Computed values

[PET-OMAD-S (machine-learned potential)] Ge6SiC (space group P3m1, No. 156) (remark: without LO-TO splitting): highest zone-center phonon = 615 cm-1
[PET-OMAD-S (machine-learned potential)] wurtzite InSb, biaxially strained by -1.5% in the (0001) plane (remark: without LO-TO splitting): highest zone-center phonon = 178 cm-1 [measured: unstrained InSb (zinc blende, F-43m): highest zone-centre phonon = 180 cm⁻¹ (Raman spectroscopy)]